Calculated properties

* cubic tantalum dioxide (TaO2) (space group Pa-3): SevenNet-0 (machine-learned potential) volume 11.2 Å³ per atom [observed: TaO2 (I41/a): volume = 11.31 Å³/atom (diffraction)]